{"compound": "rutile GeO₂", "system": "under biaxial strain of +1% in the (110) plane", "method": "PBEsol", "volume per atom [Å³ per atom]": 10, "experiment": "unstrained GeO2 (P42/mnm): volume = 9.26 Å³/atom (diffraction)"}
{"compound": "wurtzite CdTe", "system": "under uniaxial strain of -0.5% in the [0001] direction", "method": "SCAN", "volume per atom [Å³ per atom]": 35, "experiment": "unstrained CdTe (F-43m): volume = 34.01 Å³/atom (diffraction)"}
{"compound": "NiRu₂", "space_group": "P3̄m1", "system": "under biaxial strain of +0.8% in the (0001) plane", "method": "PBEsol", "volume per atom [Å³ per atom]": 13}
{"compound": "CdPb₂S₃", "space_group": "P3̄m1", "method": "r2SCAN", "volume per atom [Å³ per atom]": 24}